Mg₂Cd₂SeTe₃ in Pmm2, antimony substituting for tellurium (Sb_Te) (site 1 of 2), 1 of 12 replaced | DFT-HSE06 | calculated max. energy gap near EF 1.727 eV | calculated electronic gap between occupied and empty levels 0.000 eV
Bi₂Si₃O₉ in P6₃/m | HISS | calculated max. energy gap near EF 6.056 eV | calculated electronic gap between occupied and empty levels 6.056 eV
RbKSc₂S₄ in P6̄m2 | PBE0 | calculated max. energy gap near EF 3.551 eV | calculated electronic gap between occupied and empty levels 3.551 eV
ordered WS₁.₄Se₀.₆ in Cm, tellurium substituting for selenium (Te_Se) (site 3 of 3), 1 of 9 replaced | mTASK | calculated max. energy gap near EF 1.466 eV | calculated electronic gap between occupied and empty levels 1.466 eV; vs lab value: WS1.4Se0.6 (alloy, P63/mmc): optical gap = 1.81 eV (1 layer, micro-photoluminescence peak)
β-InSe, cobalt substituting for selenium (Co_Se), doped with 6.25% cobalt | PBEsol0 (remark: doubtful: the moment doesn't fit the electron count, so bands are partly filled on this k-mesh) | calculated max. energy gap near EF 0.695 eV | calculated electronic gap between occupied and empty levels 0.000 eV | net spin magnetic moment per cell 1.498 μ_B | maximum local spin moment 1.904 μ_B; vs lab value: undoped InSe (P63/mmc): band gap = 1.34 eV (12 K, photoluminescence)
CdZn5S5Se in R3 | DFT-HSE06 | calculated max. energy gap near EF 2.992 eV | calculated electronic gap between occupied and empty levels 2.992 eV
YVO₄ in Cmcm, lead substituting for yttrium (Pb_Y), 1 of 6 replaced | HSEsol | calculated max. energy gap near EF 2.250 eV | calculated electronic gap between occupied and empty levels 1.011 eV | net spin magnetic moment per cell 1 μ_B | maximum local spin moment 0.224 μ_B; vs lab value: undoped YVO4 (zircon, I41/amd): band gap = 3.8 eV (single crystal, optical absorption and reflectance)
SnSCNF in Pnma, neutral tin vacancy (V_Sn), 40 atoms per supercell | r2SCAN+rVV10 | calculated max. energy gap near EF 2.491 eV | calculated electronic gap between occupied and empty levels 0.128 eV
Mg₂HgZnS₄ in I4̄2m, antimony substituting for zinc (Sb_Zn), 1 of 5 replaced | DFT-HSE06 | calculated max. energy gap near EF 1.869 eV | maximum local spin moment 0.058 μ_B
ordered Ga₀.₇₅Al₀.₂₅N in R3m | DD-PBE0 | calculated max. energy gap near EF 3.725 eV | calculated electronic gap between occupied and empty levels 3.725 eV; vs lab value: Ga0.75Al0.25N (alloy, amorphous): optical gap = 4.1 eV (film, from transmission cutoff near 300 nm, UV-visible transmission)
InAl₄N₂P₃ in R3m, arsenic substituting for phosphorus (As_P) (site 2 of 3), doped with 8.33% arsenic | DFT-HSE06 | calculated max. energy gap near EF 0.393 eV | calculated electronic gap between occupied and empty levels 0.393 eV
Hg3As2Cl2 in P-1 | r2SCAN+D4 | calculated max. energy gap near EF 1.061 eV | calculated electronic gap between occupied and empty levels 1.061 eV
CaF₂ in Pnma, titanium substituting for calcium (Ti_Ca), 1 of 8 replaced | DFT-HSE06 | calculated max. energy gap near EF 5.816 eV | calculated electronic gap between occupied and empty levels 3.714 eV | net spin magnetic moment per cell 2 μ_B | maximum local spin moment 1.711 μ_B; vs lab value: undoped CaF2 (Fm-3m): band gap = 11.8 eV
Mg₃BN₃ in P6₃/mmc, chromium substituting for magnesium (Cr_Mg) (4-fold site), 1 of 18 replaced | DFT-HSE06 | calculated max. energy gap near EF 1.888 eV | calculated electronic gap between occupied and empty levels 1.888 eV | net spin magnetic moment per cell 4 μ_B | maximum local spin moment 3.139 μ_B
tetragonal BaMoO₄, iron substituting for molybdenum (Fe_Mo), 1 of 4 replaced | DFT-HSE06 | calculated max. energy gap near EF 3.659 eV | calculated electronic gap between occupied and empty levels 3.659 eV | net spin magnetic moment per cell 2 μ_B | maximum local spin moment 1.497 μ_B; vs lab value: undoped BaMoO4 (scheelite, I41/a): optical gap = 4.5 eV (powder, ball-milled 5 h at 500 rpm, crystallite size 24 nm, UV-Vis absorption)
YS₂ in C2/m, zirconium substituting for yttrium (Zr_Y), 1 of 8 replaced | N12-SX | calculated max. energy gap near EF 2.002 eV | calculated electronic gap between occupied and empty levels 0.481 eV | net spin magnetic moment per cell 0.994 μ_B | maximum local spin moment 0.495 μ_B
famatinite In₀.₂₅Ga₀.₇₅As, germanium substituting for gallium (Ge_Ga) (site 2 of 2), 1 of 12 replaced | r2SCAN+D3(BJ)-ATM | calculated max. energy gap near EF 0.512 eV | calculated electronic gap between occupied and empty levels 0.000 eV; vs lab value: In0.25Ga0.75As (alloy, F-43m): band gap = 1.18 eV (film, strained on GaAs, optical measurement)
KGaCr₂O₈ in C2/m | AM05 | calculated max. energy gap near EF 2.274 eV | calculated electronic gap between occupied and empty levels 2.274 eV
AcRhH₆ in R3̄m, nickel substituting for rhodium (Ni_Rh), 1 of 4 replaced | DD-r2SCANH | calculated max. energy gap near EF 2.388 eV | calculated electronic gap between occupied and empty levels 0.000 eV
Ga₆P₄SbAs in C222, neutral antisite phosphorus on the gallium sublattice (P_Ga) (next to 4 P), 48 atoms per supercell | DFT-HSE06 | calculated max. energy gap near EF 0.606 eV | calculated electronic gap between occupied and empty levels 0.606 eV
M'-LuTaO₄ in P2/c | HSE06@PBE | calculated max. energy gap near EF 6.044 eV | calculated electronic gap between occupied and empty levels 6.044 eV
ZnGaNO in Pca2₁, arsenic substituting for nitrogen (As_N), 1 of 8 replaced | r2SCAN50 | calculated max. energy gap near EF 5.051 eV | calculated electronic gap between occupied and empty levels 5.051 eV
Ag₂CdGeS₄ in Pmn2₁, gallium substituting for silver (Ga_Ag), 1 of 8 replaced | DFT-HSE06 | calculated max. energy gap near EF 1.530 eV | calculated electronic gap between occupied and empty levels 1.530 eV; vs lab value: undoped Ag2CdGeS4 (Pna21): band gap = 2.32 eV (UV/vis/NIR diffuse reflectance)
In2GaAlP4 in Pc, neutral P vacancy (next to 1 Al, 2 Ga and 1 In), 32-atom cell | revM06 (remark: doubtful) | calculated max. energy gap near EF 1.608 eV; vs lab value: undoped Al0.25Ga0.25In0.5P (alloy, F-43m): band gap = 2.25 eV (disordered alloy, at direct-indirect crossover composition)
ZrSe₂Br₂ in C2/m, neutral selenium vacancy (V_Se) (site 2 of 2), 30 atoms per supercell | vdW-DF | calculated max. energy gap near EF 1.335 eV | calculated electronic gap between occupied and empty levels 1.335 eV
La3LuO6 in R-3 | HISS | calculated max. energy gap near EF 6.030 eV | calculated electronic gap between occupied and empty levels 6.030 eV
Y₃BiO₆ in R3̄, germanium substituting for bismuth (Ge_Bi) (site 2 of 2), 1 of 4 replaced | r2SCAN+rVV10 | calculated max. energy gap near EF 1.608 eV | calculated electronic gap between occupied and empty levels 0.537 eV
Sc3InN4 in Cmmm | HSEsol | calculated max. energy gap near EF 1.721 eV | calculated electronic gap between occupied and empty levels 1.721 eV
TlCuHfSe₃ in Cmcm | DFT-HSE06 | calculated max. energy gap near EF 1.253 eV | calculated electronic gap between occupied and empty levels 1.253 eV
SnGe₄SiN₈ in F4̄3m, neutral oxygen at an interstitial site (Oᵢ), 28 atoms per supercell | DFT-HSE06 | calculated max. energy gap near EF 2.543 eV | calculated electronic gap between occupied and empty levels 2.543 eV
beta-PbO, rhenium substituting for lead (Re_Pb), 1 of 16 replaced | DD-RSH-CAM (remark: doubtful) | calculated max. energy gap near EF 1.008 eV; vs lab value: undoped PbO (massicot (β), Pbcm): band gap = 2.8 eV (approximate value)
naquite (FeSi) | PBEsol0 | calculated max. energy gap near EF 2.135 eV | calculated electronic gap between occupied and empty levels 2.135 eV; vs lab value: band gap = 0.05 eV (B20, at low temperature, approximate)